Computed values

Ba2(O2)F2 [C2/m, No. 12] / HSE06 hybrid DFT / calculated least direct gap: 5.03 eV
Fe6GaSi [P4/mmm, No. 123] / r2SCAN meta-GGA / energy of formation: -0.1 eV per atom
HfTi2N2 [Immm, No. 71] / r2SCAN meta-GGA / bulk modulus: 213 GPa
Sr3CrN3 [P63/m, No. 176] / r2SCAN meta-GGA / volume: 20 Å³ per atom
Mn4Al3 [I4/mmm], no spin / r2SCAN meta-GGA / energy of formation: 0.0 eV per atom
Re3Fe [Pm-3m, No. 221] / r2SCAN meta-GGA / largest atomic moment: 2.24 μB / magnetisation: 0.36 T / size of the spin polarisation at Fermi level: 18 % / lead of parallel spins over the best other order: 15 meV per magnetic atom
ZnInGaS4 [I-4] / HSE06 hybrid DFT / calculated band gap: 3.0 eV
FeAl2B2 [P4/mbm, No. 127] / r2SCAN meta-GGA / magnetisation μ0M in r2SCAN: 0.00 T
Li2BaSiS4 [I-42m] / r2SCAN meta-GGA / energy of formation: -1.6 eV per atom
Dy4NiHg [F-43m, No. 216] / r2SCAN meta-GGA / volume: 25 Å³ per atom
WFe2 [I4/mmm], (103) surface / r2SCAN meta-GGA / surface energy: 3.0 J/m²
Mn3Ga2Al2 [C2/m, No. 12], (1 1 2) slab / r2SCAN meta-GGA / work function: 4.4 eV
KCuSe2 [Pmmm, No. 47], (0 2 1) slab / r²SCAN+rVV10 / surface energy: 0.3 J/m²
Föppl-structure Li2O2 / HSE06 hybrid DFT / calculated least direct gap: 4.45 eV [experiment: optical gap = 3.0 eV (powder, 295 K, UV/Vis diffuse reflectance)]
hexagonal MnSb, (21-30) slab / r2SCAN meta-GGA / surface energy: 0.9 J/m²
ScTi4N5 [Immm, No. 71] / r2SCAN meta-GGA / density: 5.19 g/cm³ / energy above competing phases: 13 meV/atom / cohesive energy: 6.65 eV/atom / states at Fermi level: 0.37 per eV per atom
MnPd5Zn2 [I4/mmm, No. 139], (1 1 6) slab / r2SCAN meta-GGA / surface energy: 1.6 J/m²
In2Cr3O8 [C2/m] / HSE06 hybrid DFT / calculated least direct gap: 0.97 eV / density: 5.92 g/cm³ / energy above competing phases: 41 meV/atom
Ti5Ga3 [I4/mcm, No. 140] / r2SCAN meta-GGA / largest atomic moment: 0.81 μB / magnetisation: 0.36 T / size of the spin polarisation at Fermi level: 12 % / lead of parallel spins over the best other order: 10 meV per magnetic atom
Ti6PdIn [Pm-3, No. 200] / r2SCAN meta-GGA / largest atomic moment: 0.37 μB / magnetisation: 0.00 T / size of the spin polarisation at Fermi level: 0.00 % / lead of parallel spins over the best other order: -6 meV per magnetic atom
Ag3PSe4 [Pmn21, No. 31] / HSE06 hybrid DFT / calculated least direct gap: 1.58 eV
gamma-LiIO3 / diffusion Monte Carlo on cohesion (with LDA's fixed nodes) / cohesive energy by diffusion Monte Carlo: 3.16 eV per atom
SrCuBi [P63/mmc, No. 194] / derived from the RPA on the volume (on r²SCAN's orbitals) / density by the RPA: 7.35 g/cm³
CuSiO3 [Pmma, No. 51] / r²SCAN+U+rVV10 / shear modulus: 32 GPa / Young's modulus: 82 GPa